Formula	Symmetry	Method	Remark	Formation energy [eV/atom]	measured
orthorhombic LiTiNO	Pmmn, No. 59	HSE06	doubtful: it includes the strain energy of another functional's geometry	-2.14	-
orthorhombic ordered CaZn0.25Cd0.75Si	Imm2, No. 44	PBEsol	-	-0.39	-
rhombohedral MgGa2O4	R3m, No. 160	r2SCAN	-	-2.36	-
monoclinic ordered Cu2SiS2Te0.5Se0.5	Cm, No. 8	SCAN	doubtful: it includes the strain energy of another functional's geometry	-0.43	-
orthorhombic Hf3MoC4	Pmmm, No. 47	PBEsol	-	-0.74	-
CdZn4STe4	I-4	PBEsol	-	-0.45	-
monoclinic CaMnCl6	C2, No. 5	rVV10	-	-1.64	-
tetragonal Zr4CoAg	P4/mmm, No. 123	WC	doubtful: it includes the strain energy of another functional's geometry	-0.14	-
tetragonal Y3Ga	P4/mmm, No. 123	MS2	-	-0.31	-
triclinic Na2LiInBr2Cl4	P1, No. 1	vdW-DF-cx	doubtful: it includes the strain energy of another functional's geometry	-1.62	-
tetragonal Sc2TiAlO	P4/mmm, No. 123	WC	doubtful: it includes the strain energy of another functional's geometry	-1.44	-
orthorhombic Ti2CSi	Pmc2_1, No. 26	LDA	-	-0.57	-
trigonal Sn2Ge4SeTe5	P3m1, No. 156	PBEsol	-	-0.18	-
monoclinic MgCd2Ge3As6	C2, No. 5	optB86b-vdW	doubtful: it includes the strain energy of another functional's geometry	-0.05	-
monoclinic YCuSe2	C2/m, No. 12	PBEsol	-	-1.24	-
tetragonal Ti3InAl2	P4/mmm, No. 123	PBEsol	-	-0.35	-
LaPdCuGa	R3m	r2SCAN	-	-0.60	-
tetragonal Ti4AgAl5	P4/mmm, No. 123	HSE06	-	-0.39	-
tetragonal Cr2Tl	I4/mmm, No. 139	PBEsol	-	0.56	-
hexagonal BaAg2	P6/mmm, No. 191	PBEsol	-	-0.24	-
SrZrRh2	P4/mmm	HSE06	-	-0.70	-
orthorhombic TaTiSi2	Pmn2_1, No. 31	PBEsol	-	-0.69	-
monoclinic Sc2Nb2O7	C2/m, No. 12	LAK	doubtful: it includes the strain energy of another functional's geometry	-3.16	-
cubic HfRuCoGa	F-43m, No. 216	PET-OMat-S (machine-learned potential)	-	-0.54	-
trigonal Hf2Rh	P-3m1, No. 164	r2SCAN	-	-0.42	Hf2Rh (Fd-3m): formation enthalpy -201 kJ/mol (give or take 0.016)
monoclinic SrCO3	C2/m, No. 12	HSE06	-	-2.35	SrCO3 (Pnma): formation enthalpy -1220.1 kJ/mol (298 K)
cubic BaSrSn	F-43m, No. 216	LDA	-	-0.60	-
tetragonal MoRu2RhAl2	P4mm, No. 99	PET-OMat-S (machine-learned potential)	-	-0.52	-
trigonal La4Sb2S3	P-3m1, No. 164	r²SCAN+rVV10	doubtful: it includes the strain energy of another functional's geometry	-1.94	-
monoclinic ordered BaAl1.5Ga0.5Se4	Pm, No. 6	PBEsol	-	-1.24	-
Cs2LiAlCl6	Fm-3m	vdW-DF-cx	-	-2.29	-
orthorhombic Ba2SrNa	Cmmm, No. 65	r2SCAN	-	0.01	-